Calculations on monoclinic Cr2 K3 P3 S12 (space group P2<sub>1</sub>/c, monoclinic) with PBE0 (remark: it relaxed far from the starting structure) yield a formation energy of -0.89 eV atom⁻¹.

Experiment gives SiSe2 (Ibam) a formation enthalpy of -180 kJ/mol (298 K, thermochemical tables). With r²SCAN0, we obtain for orthorhombic SiSe<sub>2</sub> a formation energy of -0.58 eV atom⁻¹.

With PBE0, we obtain for hexagonal Ge3 Mo5 (space group P6<sub>3</sub>/mcm, hexagonal) a formation energy of -0.01 eV atom⁻¹.

With DFT-PBE, we obtain for half-Heusler MnNiSb a formation energy of -0.18 eV atom⁻¹.

Calculations on Heusler Ni<sub>2</sub>NbGa with HSE06+D3 yield a formation energy of -0.45 eV atom⁻¹.

With HSE06+D3, we obtain for Ta4AlC3 (space group P63/mmc) a formation energy of -0.65 eV atom⁻¹.

When CrBr3 (R-3) is measured, the formation enthalpy is -427 kJ/mol (298 K). Calculations on rhombohedral CrBr<sub>3</sub> with PBE0 yield a formation energy of -1.11 eV atom⁻¹.

Calculations on B2 ScAl (space group Pm-3m) with SCAN yield a formation energy of -0.46 eV atom⁻¹.